Computed values

Task: estimate the TM result for SrCaAlNbO6 (F-43m, no. 216).
Answer: volume 11.6 Å³/atom

Q: What does r²SCAN+D3(BJ) give for Al4P2AsSb (R3m)?
A: The calculated smallest direct gap is 1.140 eV.

Q: What does GGA-PBEsol give for magnesium aluminum oxide spinel (Fd-3m, no. 227) (-0.8% isotropic strain within the (111) plane)?
A: The volume is 9.4 Å³/atom.
Measurements on unstrained MgAl2O4 (Fd-3m) find a volume of 9.42 Å³/atom (diffraction).

Q: What does optB88-vdW give for AsSBr (P-1, no. 2)?
A: The electron effective mass is 0.35 m_e.